Simulation summary

Pt2Ir2GeSi3 [Pm, monoclinic] was studied in revPBE, where its cell volume per atom equals 15 Å^3/atom.
Y3InN4 [C2/m, monoclinic] (C2/m atomic arrangement with 46% mixed pairs) was studied in DFT-PBE, where its cell volume per atom equals 14 Å^3/atom.
Pb5S3Se2 [R-3m, rhombohedral] (ε_biax = +4.5% in the (0001) plane) was studied in DFT-PBEsol, where its cell volume per atom equals 28 Å^3/atom.
In the lab, CdAs2O6 (P-31m) shows a volume of 10.91 Å³/atom (293 K, diffraction). CdAs2O6 [P-31m, trigonal] was studied in DFT-PBEsol, where its cell volume per atom equals 11 Å^3/atom.
Within DFT-PBEsol, InBAsSb [Pmm2, orthorhombic] is found to have a cell volume per atom of 23 Å^3/atom.
As measured, Sr2TiO4 (I4/mmm) at ambient pressure has a volume of 13.58 Å³/atom (diffraction). Within DFT-r2SCAN, Ruddlesden-Popper Sr2TiO4 (at 6 GPa) is found to have a cell volume per atom of 13 Å^3/atom.
Within DFT-PBEsol, TaNbCr4 [F-43m, cubic] (ε_biax = -1% in the (001) plane) is found to have a cell volume per atom of 13 Å^3/atom.
Experimentally, Ge (Fd-3m) has a volume of 22.64 Å³/atom (298 K, diffraction). BC8 Ge was studied in LAK, where its cell volume per atom equals 23 Å^3/atom.
Fe8CuNi3 [P-3m1, trigonal] was studied in DFT-PBEsol, where its cell volume per atom equals 11 Å^3/atom.
Within DFT (LDA), Tl2ClBr [P4/mmm, tetragonal] is found to have a cell volume per atom of 27 Å^3/atom.
FeNiBP [Pm] (at 2 GPa) was studied in DFT (LDA), where its cell volume per atom equals 9 Å^3/atom.
Ba4Ti3O10 [Cmce, orthorhombic] (at 6 GPa) was studied in PET-OMat-S (machine-learned potential), where its cell volume per atom equals 14 Å^3/atom.
Pt2Ru3 [I4/mmm, tetragonal] was studied in SevenNet-l3i5 (machine-learned potential), where its cell volume per atom equals 15 Å^3/atom.
Within DFT-PBE, Zr3AlC2 MAX phase [P6_3/mmc, hexagonal] is found to have a cell volume per atom of 16 Å^3/atom.
In3Ga3S2Se4 [Cm, monoclinic] (under uniaxial strain of -3% in the [100] direction) was studied in r2SCAN+D3(BJ), where its cell volume per atom equals 26 Å^3/atom.
Within PET-MAD-S 1.6 (machine-learned potential), SnSiO4 [C222_1, orthorhombic] (ε_biax = +2% in the (001) plane) is found to have a cell volume per atom of 17 Å^3/atom.
Within DFT-PBE, LuMnNi4In2 [R-3m, rhombohedral] is found to have a cell volume per atom of 15 Å^3/atom.
GeHfCSn [P3m1] was studied in PET-OMat-S (machine-learned potential), where its cell volume per atom equals 20 Å^3/atom.
NaLiTe2 [P6_3/mmc, hexagonal] was studied in DFT-PBEsol, where its cell volume per atom equals 27 Å^3/atom.
Within MACE-MPA-0 (machine-learned potential), Li2TaNbO6 [R-3, rhombohedral] (under uniaxial strain of -1.5% in the [11-20] direction) is found to have a cell volume per atom of 11 Å^3/atom.
Fe2CoPt2 [I4mm, tetragonal] was studied in PET-OMat-S (machine-learned potential), where its cell volume per atom equals 13 Å^3/atom.
Within GFN1-xTB (tight binding), InBAl2P4 [Pm, monoclinic] is found to have a cell volume per atom of 20 Å^3/atom.
Zr3Ge3N8 [R3, rhombohedral] was studied in DFT-PBE, where its cell volume per atom equals 14 Å^3/atom.
Within CHGNet 0.3.0 (machine-learned potential), Pd2TeSe [P-6m2, hexagonal] (at 3 GPa) is found to have a cell volume per atom of 23 Å^3/atom.